According to LAK, PbHfO3 [Pbam] has a length of lattice vector a of 5.924 Å, a lattice constant b of 11.824 Å and a c of 8.276 Å. Experimentally, PbHfO3 (Pbam) has a = 5.856, b = 11.729, c = 8.212 Å (100 K, diffraction, on the paper's own axes).